We ran MN15 on AgNCO in No. 63 and found that its computed widest gap near the Fermi level is 5.142 eV and its computed gap between filled and empty levels is 5.142 eV. Experimentally, AgNCO (Cmcm) has an optical gap of 4.0 eV (optical). We ran BEEF-vdW on Zn substituting for Pt in L10 NiPt in P4/mmm (1 in 16) (remark: doubtful: it includes the strain energy of another functional's geometry) and found that its substitution energy is -0.4 eV. We ran vdW-DF on Hf₅Ge₃ in No. 193 and found that its density of states within about 0.4 eV of the Fermi level is 0.496 states/eV per atom. We ran r2SCAN+SOC on the (101) surface of La3Ta2N6 in I4/mmm (11.9 Å film) and found that its density of states within about 0.2 eV of the Fermi level is 0.155 states/eV per atom. We ran HSE06 on Ni4Co8Pd3Pt in P3m1 (remark: doubtful) and found that its energy of mixing from NiCo2Pd and NiCo2Pt in the P3m1 structure is -46.7 meV/atom. We ran HSE06+D3(BJ) on In on the Ga site (In(Ga)) in hexagonal GaTe (1 in 16) and found that its density of states within about 0.4 eV of the Fermi level is 0.007 states/eV per atom. When Ir₂Rh₃(010) in No. 11 (7.6 Å film) is calculated with r2SCAN, the surface energy is 2.9 J/m². When a neutral Ga-on-Sn antisite defect (Ga(Sn)) in Ag₂GaSnSe₄ in No. 82 (40-atom cell) is calculated with TM, the density of states within about 0.4 eV of the Fermi level is 0.254 states/eV per atom. We ran LDA on NbPd2 in I4/mmm and found that its density of states within about 0.2 eV of the Fermi level is 0.742 states/eV per atom and its mean Fermi velocity is 3.159 10⁵ m/s. We ran r2SCAN on Mn on the Ni site (Mn(Ni)) in trirutile-type NiTa₂O₆ (1 in 4) and found that its computed widest gap near the Fermi level is 0.942 eV and its computed gap between filled and empty levels is 0.942 eV. We ran MACE-MPA-0 (machine-learned potential) on Al₄AsSb₃ in No. 156 and found that its elastic constant C44 is 23.30 GPa, its Poisson's ratio (Hill average) is 0.298, its Vickers hardness (empirical estimate) is 3.862 GPa, its longitudinal speed of sound in a polycrystal is 4.698 km/s, its transverse speed of sound in a polycrystal is 2.518 km/s and its elastic Debye temperature is 275.0 K. We ran PBEsol on Li on the Pd site (Li(Pd)) (4-fold site) in Pd₂Si in No. 157 (1 in 18) and found that its substitution energy is 0.5 eV. When Ag₂Al₂SSe₃ in No. 5 is calculated with SCAN0, the computed widest gap near the Fermi level is 3.456 eV and the computed gap between filled and empty levels is 3.456 eV. We ran HISS+SOC on NiAs-type MgSe(112̄0) (11.5 Å film) and found that its computed smallest direct gap is 3.527 eV. When bulk MgSe (zincblende, F-43m) is measured, the band gap is 4.0 eV. We ran PBEsol on the (110) surface of LaBi2Sb2 in Cmcm (8.8 Å film) and found that its work function is 3.7 eV. We ran PBEsol on a neutral O self-interstitial (Oᵢ) in Sr₂ScRuO₆ in No. 12 (30-atom cell) (remark: not the ground state; doubtful: the moment doesn't fit the electron count, so bands are partly filled on this k-mesh) and found that its density of states within about 0.4 eV of the Fermi level is 0.250 states/eV per atom, its spin polarisation near the Fermi level is 31.11 %, its net spin moment of the cell is 8.618 μB and its largest spin moment on one atom is 1.529 μB. We ran PBEsol on Cu on the Co site (Cu(Co)) in CoPtNi₂ in No. 139 (1 in 8) and found that its density of states within about 0.4 eV of the Fermi level is 1.303 states/eV per atom, its spin polarisation near the Fermi level is -55.21 %, its net spin moment of the cell is 25.34 μB and its largest spin moment on one atom is 1.859 μB. We ran PBEsol on GeSi₇C₇Sn in No. 25 and found that its density of states within about 0.4 eV of the Fermi level is 0.087 states/eV per atom. We ran MACE-MPA-0 (machine-learned potential) on CoPtNiAl(112̄0) in No. 160 (8.1 Å film) and found that its surface energy is 1.7 J/m². We ran SevenNet-l3i5 (machine-learned potential) on Mn₂SeSO₈ in No. 38 and found that its shear modulus (Hill average) is 27.81 GPa, its Young's modulus (Hill average) is 71.08 GPa, its highest zone-centre vibration of the computed cell is 1097 cm⁻¹, its energy of mixing from MnSO4 and MnSeO4 in the Cmcm structure is 3.628 meV/atom, its Poisson's ratio (Hill average) is 0.278 and its longitudinal speed of sound in a polycrystal is 4.992 km/s. When IrPtPd₄Ge₈ in No. 2 is calculated with LDA, the density of states within about 0.4 eV of the Fermi level is 0.331 states/eV per atom. We ran r2SCAN+rVV10 on CrSCl in No. 59 and found that its lattice constant a is 3.433 Å, its lattice constant b is 4.764 Å, its lattice constant c is 7.311 Å, its density is 3.320 g/cm³, its mean distance to the nearest neighbour is 2.367 Å and its mean spacing of the layers is 7.311 Å. We ran MACE-MPA-0 (machine-learned potential) on a neutral Ge vacancy (V(Ge)) in BaRuIrGe₂ in No. 119 (25-atom cell, from the pure elements) and found that its formation energy is 3.0 eV. When SrPdAgSi₂(100) in No. 119 (8.7 Å film) is calculated with PET-OMat-S (machine-learned potential), the surface energy is 0.8 J/m².